When a (100)-oriented Ge2 Sr1 Zn2 surface (P4/nmm) (film thickness 4.3 Å) is calculated with HSE12s, the computed bandgap energy is 0.0 eV. In experiments on bulk Ge2 Sr1 Zn2 (I4/mmm), the band gap is 0 eV (metallic, no gap).
We ran hybrid DFT (HSE06) on a (110)-oriented Al2 Ni3 Zn1 surface (P4/mmm) (film thickness 8.1 Å) and found that its computed bandgap energy is 0.0 eV.
When a (100)-oriented Ag1 Al2 Cu4 surface (I4/mmm) (film thickness 4.5 Å) is calculated with hybrid DFT (HSE06), the computed bandgap energy is 0.0 eV.
We ran r2SCAN0 on MgGeO₃ ilmenite and found that its computed bandgap energy is 7.2 eV. In experiments on MgGeO3 (Pbca), the optical gap is 5.68 eV (polycrystal, 295 K, diffuse reflectance).